Computed values

Compound  Space group  Theory  Result  experimental value
PbFeAs  Pmma, orthorhombic  r2SCAN  site magnetic moment (max.) 2.91 μ_B; spontaneous magnetization 0.00 T; magnitude of the spin polarization at the Fermi level 0.0 %; E(lowest non-FM order) − E(FM) -8 meV per magnetic atom  -
Fe₁₇La₂  R-3m, rhombohedral  r2SCAN  site magnetic moment (max.) 2.94 μ_B; spontaneous magnetization 1.87 T; magnitude of the spin polarization at the Fermi level 54 %; E(lowest non-FM order) − E(FM) 147 meV per magnetic atom  -
BeGd₂B₂C₂  Cmmm, orthorhombic  r2SCAN  site magnetic moment (max.) 6.96 μ_B; spontaneous magnetization 1.80 T; magnitude of the spin polarization at the Fermi level 3 %; E(lowest non-FM order) − E(FM) 3 meV per magnetic atom  -
OsBaCl₆  P-1, triclinic  r2SCAN+rVV10  site magnetic moment (max.) 1.14 μ_B; spontaneous magnetization 0.00 T  -
rutile-type FeF₂  -  r2SCAN+U  site magnetic moment (max.) 3.45 μ_B; spontaneous magnetization 0.00 T; E(lowest non-FM order) − E(FM) -19 meV per magnetic atom  ordered moment = 4.05 μB (rutile, powder, for Fe, neutron diffraction); FeF2 (amorphous): saturation moment per atom = 1.3 μB (film, approximate; saturated at high field, below 21 K, magnetization)
ReCoF₆  R-3, rhombohedral  r2SCAN+U  site magnetic moment (max.) 2.63 μ_B; spontaneous magnetization 0.00 T; E(lowest non-FM order) − E(FM) -42 meV per magnetic atom  -
Cr3MoO8  C2/m  r2SCAN+U  site magnetic moment (max.) 2.26 μ_B; spontaneous magnetization 0.77 T; magnitude of the spin polarization at the Fermi level 100 %; E(lowest non-FM order) − E(FM) 12.6 meV per magnetic atom  -
hcp FeH  P63/mmc  PBE  site magnetic moment (max.) 1.86 μ_B; spontaneous magnetization 1.74 T; magnitude of the spin polarization at the Fermi level 28 %; E(lowest non-FM order) − E(FM) 45 meV per magnetic atom  FeH (ε' (double hcp), P63/mmc): saturation moment per atom = 1.1 μB (0 K, approximate, x about 1)
TiCr₂AsO₈  Imm2, orthorhombic  r2SCAN  site magnetic moment (max.) 2.13 μ_B; spontaneous magnetization 0.00 T; E(lowest non-FM order) − E(FM) -5 meV per magnetic atom  -
EuAuSb  P63/mmc  PBE  site magnetic moment (max.) 6.86 μ_B; spontaneous magnetization 1.00 T; magnitude of the spin polarization at the Fermi level 88 %; E(lowest non-FM order) − E(FM) 7 meV per magnetic atom  saturation moment per atom = 2.28 μB (single crystal, in a saturating field, along c, Isothermal magnetization at 2 K)
VO  C2/m, monoclinic  r2SCAN  site magnetic moment (max.) 2.01 μ_B; spontaneous magnetization 0.00 T; E(lowest non-FM order) − E(FM) -451 meV per magnetic atom  -
α-MoCl₃  -  r2SCAN+rVV10  site magnetic moment (max.) 1.63 μ_B; spontaneous magnetization 0.00 T; E(lowest non-FM order) − E(FM) -209.1 meV per magnetic atom  -